DFT results

formula	symmetry	case	functional	calculated E_gap [eV]	expt.
AlGaO3	C2/c	on the lattice of ScGaO3	SCAN+rVV10	2.3	AlGaO3 (alloy, R-3c): band gap 6.45 eV (film, XPS energy-loss onset)
In4SiS3	Cmmm	-	r2SCAN meta-GGA	0.0	-
Ru4CuGa5	P4/mmm	-	r2SCAN+SOC	0.0	-
SrFeBi2O6	R3	-	PBEsol+DMFT	0.0	-
Cd2HgZn2Te5	R3m	R3m order with 40% unlike pairs	DFT (PBEsol)	0.3	-
In3GaAl6As6Sb4	C2	+2% uniaxial strain along [100], other dimensions held	r2SCAN meta-GGA	1.0	-
La3Ru2Pb3	C2/m	-	HSE06 hybrid DFT	0.0	-
Al2B5N4As3	Imm2	-	GFN1-xTB (tight binding)	0.0	-
TiGe2SiO8	Cmmm	on the lattice of SnGe2SiO8	r2SCAN meta-GGA	2.0	-
La2STeH2	P-3m1	+2% uniaxial strain along [1-100]	DD-RSH-CAM	2.6	-
LaMn2In2B	P4/mmm	on the lattice of LaRu2In2B	r2SCAN meta-GGA	0.0	-
C15 Laves phase TaV2	-	-	HSE06 hybrid DFT	0.0	band gap 0 eV (C-15, a metal, no gap)
Cr2B (dichromium boride)	Fddd	-	PBEsol+DMFT	0.0	band gap 0 eV (a metal, no gap)
SnPbCd2Br4I4	P-1	+0.75% biaxial strain in the (100) plane	DFT-LDA	1.9	-
Ti2NbMoS8	Pmm2	+2% uniaxial strain along [100]	HSE06 hybrid DFT	0.0	-
Ge2Bi2S5	Cm	-	GW (G0W0 from r2SCAN)	1.0	-
K5CoSeO2	P4/mmm	-	HSE06 hybrid DFT	2.2	-
SbSe2	C2/m	-	HSE12	1.4	-
Hf4CoP	P4/mcc	-2.25% uniaxial strain along [001], other dimensions held	r2SCAN meta-GGA	0.0	-
YSc2InP	P4/mmm	-	r2SCAN meta-GGA	0.0	-
Sn2W2S3Se5	P3m1	-	DFT-LDA	0.0	-
Mg4RhPd2Ag	R-3m	-	SCAN	0.0	-
CsRbH2Cl4	I422	at 0.5 GPa	BEEF-vdW	5.6	-
C8H26Al2N4	P-1	+1% biaxial strain in the (001) plane	r2SCAN+D3(BJ)-ATM	4.1	-